Simulation summary

1. orthorhombic Co2 Si2 Ti1 V1 (Pmn2_1), +1.5% biaxial strain in the (001) plane: PBE cell parameter a 3.676 Å, lattice constant b 6.124 Å, c-axis length 6.799 Å, ρ 5.920 g/cm³, average nearest-neighbor distance ⟨dNN⟩ 2.373 Å, minimum first-shell distance around V 2.572 Å
2. Cd2MgSeTe2 (P3m1): PBE cell parameter a 4.559 Å, c-axis length 11.10 Å, ρ 4.848 g/cm³, average nearest-neighbor distance ⟨dNN⟩ 2.732 Å, minimum first-shell distance around Mg 2.589 Å, longest center-to-vertex distance in the Mg coordination polyhedron 2.801 Å
3. orthorhombic N2 V1 W1 (Pmm2): LDA cell parameter a 2.727 Å, lattice constant b 2.782 Å, c-axis length 4.789 Å, ρ 12.01 g/cm³, average nearest-neighbor distance ⟨dNN⟩ 2.091 Å
4. orthorhombic Pb2 S1 Te1 (Pmm2), -1.5% biaxial strain in the (100) plane: r2SCAN cell parameter a 4.464 Å, lattice constant b 6.188 Å, c-axis length 4.539 Å, ρ 7.604 g/cm³, average nearest-neighbor distance ⟨dNN⟩ 2.977 Å, minimum first-shell distance around S 2.848 Å
5. orthorhombic Ge1 O4 Si1 (Imm2): PBE cell parameter a 5.454 Å, lattice constant b 8.978 Å, c-axis length 9.421 Å, ρ 2.371 g/cm³, average nearest-neighbor distance ⟨dNN⟩ 1.648 Å
6. orthorhombic Hf3 Ni2 Si3 (Cmcm), +1.5% biaxial strain in the (001) plane: LDA cell parameter a 3.840 Å, lattice constant b 9.818 Å, c-axis length 12.61 Å, ρ 10.30 g/cm³, average nearest-neighbor distance ⟨dNN⟩ 2.432 Å, minimum first-shell distance around Si 2.267 Å; vs observed: Hf3 Ni2 Si3 (Cmcm): a = 3.831, b = 9.862, c = 13.003 Å (diffraction, on the paper's own axes); unstrained Hf3 Ni2 Si3 (orthorhombic, Cmcm): density 9.97 g/cm³ (X-ray density, X-ray diffraction)
7. rhombohedral Al1 As1 In1 P1 (R3m), -1% biaxial strain in the (0001) plane: PBEsol cell parameter a 4.034 Å, c-axis length 20.21 Å, ρ 4.332 g/cm³, average nearest-neighbor distance ⟨dNN⟩ 2.462 Å, minimum first-shell distance around As 2.443 Å, longest center-to-vertex distance in the As coordination polyhedron 2.557 Å
8. β-CaCr2O4: PBE+U cell parameter a 9.190 Å, lattice constant b 3.033 Å, c-axis length 10.78 Å; vs observed: a = 9.094, b = 2.96, c = 10.639 Å (diffraction, on the paper's own axes)